DFT results

CuAg3O2 (space group Ibam)
functional: MACE-MPA-0 (machine-learned potential)
heat of formation: -0.2 eV/atom

TiW4 (space group C2/m), (100) surface, 19.4 Å film
functional: DFT-PBE
surface energy σ: 3.4 J/m2

tetragonal Ru2GeSi (space group P4/mmm), (1 1 0)-oriented surface, 6.3 Å thick film
functional: DFT (r2SCAN)
calculated bandgap: 0.0 eV
experiment: bulk RuSi0.5Ge0.5 (alloy, P213): band gap 0.2 eV (electrical transport)

zinc-blende BP (space group F-43m), As substituting for P, 1 in 16
functional: DFT (r2SCAN)
a: 4.548 angstrom
avg. dopant–NN distance (4 neighbors): 2.044 angstrom
volume change per atom: 1.039 %

trigonal Hf3TiS5Se3 (space group P3m1), Bi_Ti, site fraction 1/4
functional: r2SCAN+rVV10
calculated largest eigenvalue gap in the neighborhood of the Fermi level: 0.577 eV
calculated energy gap between occupied and unoccupied states: 0.000 eV

B1 lanthanum antimonide, neutral Va_Sb, 32-atom simulation cell, La-rich chemical potentials
functional: r2SCAN+rVV10
remark: doubtful: it includes the strain energy of another functional's geometry
formation enthalpy: 0.6 eV

orthorhombic Cd3Se2S (space group Cmc21)
functional: DFT (r2SCAN)
conduction-band effective mass: 0.11 mₑ

2H-TaS2 (space group P63/mmc), neutral Ta vacancy, 24-atom cell
functional: DFT-PBEsol
remark: doubtful
average DOS within approximately ±0.4 eV of the Fermi level: 0.584 states/eV per atom